First-principles data

Pb2ZrNbO6 in #225 | GGA-PBEsol | bulk modulus K 178 GPa
gallium(II) sulfide in #166, 2D form, N = 2 layers | LDA | VBM depth below vacuum 6.0 eV; vs experiment: GaS (P63/mmc): ionisation energy = 6.5 eV (ultraviolet photoemission in ultrahigh vacuum)
ZrO2, (010) film, about 8 Å thick, with Hf for the outermost Zr | GGA-PBE | avg. NN distance rNN 2.018 Å | distance between the outermost atomic planes 6.806 Å | distance from a substituted site to the nearest host atom in the film 1.913 Å
Ti3NbB4 in #6, neutral Nb antisite on the Ti site (site 2 of 3), 32-atom supercell, -2.4% in-plane biaxial strain, (010)-oriented in the ordered crystal's frame | GGA-PBEsol | electronic density of states near the Fermi level (within about 0.4 eV) 0.452 states/eV per atom
ordered GaTe0.5S0.5, 2D form | MACE-MPA-0 (machine-learned potential) | highest Gamma-point phonon wavenumber of the calculated cell 271.8 1/cm
SrGaSnH in #156 | HSE | calculated width of the largest electronic gap close to EF 0.990 eV | calculated gap between the highest occupied and lowest unoccupied levels 0.990 eV
HfNb3N4 in #44, (100) face, slab thickness = 6.0 Å | PET-OMat-S (machine-learned potential) | E_surf 2.2 J m-2
germanium dioxide in #141, (001) face, slab thickness = 13.7 Å | r²SCAN | VBM depth below vacuum 6.9 eV
tantalum carbide, (001) thin film, about 9 Å thick, with titanium in place of the outermost tantalum | SCAN | electronic density of states near the Fermi level (within about 0.2 eV) 0.257 states/eV per atom
SnSi5Ge6 in #8, neutral Ge monovacancy (site 4 of 6), 36-atom cell, chemical potentials of the pure elements | WC (remark: doubtful: it includes the strain energy of another functional's geometry) | E_form 2.2 eV
ordered InGa0.5Al0.5AsN in #6 | LDA | ΔHf -0.3 eV/atom
MoReS2Se2 in #8, 2D form, N = 2 layers | PBE+D3(BJ) | avg. NN distance rNN 2.429 Å | distance between the outermost atomic planes 9.641 Å | average spacing between neighboring layers 6.214 Å
ordered AlAs0.75P0.25 in #221 | PET-OMat-S (machine-learned potential) | GH 43.16 GPa | isotropic Young's modulus in the Voigt–Reuss–Hill (VRH) scheme 110.7 GPa | highest Gamma-point phonon wavenumber of the calculated cell 235.9 1/cm | AlAs–AlP mixing energy (Fm-3m endmembers as reference) 13.45 meV atom⁻¹ | Voigt-Reuss-Hill Poisson ratio ν_VRH 0.282 | longitudinal wave velocity of the polycrystalline aggregate 5.832 km/s
YGaO3 in #155, neutral Ga antisite on the Y site, 40-atom cell, chemical potentials of the pure elements | MACE-MPA-0 (machine-learned potential) | E_form 3.9 eV
orthorhombic germanium monosulfide in #62, 2D form, N = 3 layers | rev-vdW-DF2 | VBM depth below vacuum 5.1 eV; vs experiment: GeS (orthorhombic (GeS-type, Pnma)): ionisation energy = 5.7 eV (photoemission)
Al3PSb2 in #8, Al-site Zn (next to 2 P and 2 Sb), site fraction 1/15 | GGA-PBEsol | calculated width of the largest electronic gap close to EF 0.800 eV | calculated gap between the highest occupied and lowest unoccupied levels 0.000 eV
ZnI2O6 in #143, 2D form, N = 2 layers | HSE06@PBE (remark: doubtful) | VBM depth below vacuum 6.0 eV
hcp Cd in P63/mmc, Ag substituting for Cd, under +2% of biaxial strain in the (0001) plane, 6.25% Ag | GGA-PBE (remark: doubtful) | c lattice constant 5.457 Å | relative change in volume per atom -1.853 %
Pt3Ni4Ge3Si in #156, Ge-site Sb (next to 3 Ni and 3 Pt), 16.7% Sb doping | LDA | electronic density of states near the Fermi level (within about 0.4 eV) 0.450 states/eV per atom
cadmium oxide, (001) thin film, about 12 Å thick, with iron in place of the outermost cadmium | revPBE | electronic density of states near the Fermi level (within about 0.2 eV) 0.836 states/eV per atom | electron spin polarization in an energy window around EF -95.45 % | max. atomic spin moment ms 3.544 μB
PdNiSi2 in Pmc21 | GGA-PBEsol | ΔHf -0.6 eV/atom
ordered Hf0.5Ti0.5O2 in #4, (100) face, slab thickness = 14.6 Å | GGA-PBE (remark: doubtful: it includes the strain energy of another functional's geometry) | E_surf 1.3 J m-2
ScNbRu2Si2 in Pmn21 | GGA-PBE | volume per atom 15 Å3/atom
Cd2AsCl in #156 | PET-MAD-S 1.6 (machine-learned potential) | volume per atom 29 Å3/atom
In3PAsSb in P3m1, Cd substituting for In (next to 1 As and 3 Sb), 1 in 12 | GGA-PBEsol (remark: doubtful: the moment doesn't fit the electron count, so bands are partly filled on this k-mesh) | calculated gap between the highest occupied and lowest unoccupied levels 0.000 eV
Ta2CuAl in Pmmm | GGA-PBE | vt (polycrystal) 2.407 km/s | Debye temperature (elastic) 319.0 K
ordered Hf1.5Zr1.5PdSi4 in #6, Si-site Al (site 3 of 8), 12.5% Al doping | r²SCAN | lattice parameter a 6.725 Å | length of lattice vector b 3.804 Å | c lattice constant 10.47 Å | relative change in volume per atom 0.750 %
Li3Al2GaO6 in #12 | MACE-MPA-0 (machine-learned potential) | ΔHf -2.6 eV/atom
Hg2As3I in #15 | PET-OMat-S (machine-learned potential) | GH 12.31 GPa | isotropic Young's modulus in the Voigt–Reuss–Hill (VRH) scheme 32.47 GPa | Voigt-Reuss-Hill Poisson ratio ν_VRH 0.318 | longitudinal wave velocity of the polycrystalline aggregate 2.521 km/s | vt (polycrystal) 1.302 km/s | Debye temperature (elastic) 141.8 K
ZnAg3 in #194, Zn-site Cu, 25% Cu doping | r²SCAN | lattice parameter a 5.671 Å | c lattice constant 4.694 Å | ⟨d⟩ from the doped site to its 12 NNs 2.836 Å | relative change in volume per atom -0.885 %
Hf2TiCN2 in #139 | GGA-PBE | electronic density of states near the Fermi level (within about 0.4 eV) 0.266 states/eV per atom
HfNb2CN2 in #44, (010) face, slab thickness = 4.4 Å | GGA-PBEsol | electronic density of states near the Fermi level (within about 0.2 eV) 0.470 states/eV per atom